Formula  Symmetry  System  Method  Result  expt.
SiO2  Pbca  -  PET-MAD-S 1.6 (machine-learned potential)  average volume per atom 8.0 A^3/atom  SiO2 (P3121): volume 12.58 Å³/atom (diffraction)
CrVO4-type InO4P  -  -  GGA-PBEsol  elastic-constant Debye temperature T_D 482.4 K  -
CuCNSe  R3m  -  WC  electron effective mass 0.59 m_0  -
B2Nb  P63/mmc, No. 194  -  r²SCAN  heat of formation -0.69 eV atom⁻¹  B2Nb (P6/mmm): formation enthalpy -247 kJ/mol (298 K, oxygen bomb calorimetry)
RuV3  Immm, No. 71  -  r²SCAN  average volume per atom 13.2 A^3/atom  -
Sc3Li2Zn  P4/mmm  -  LDA  DOS within ~0.2 eV of E_F 1.270 states/eV per atom  -
AlGaNi2  Fm-3m, No. 225  -  PET-OMAD-S (machine-learned potential)  bulk elastic modulus 156 GPa  -
β-O2Pb  P42/mnm, No. 136  +2.4% biaxial strain in the (100) plane  r²SCAN  lowest optical-branch frequency at the BZ center (negative for an imaginary mode) 72.17 cm^-1  -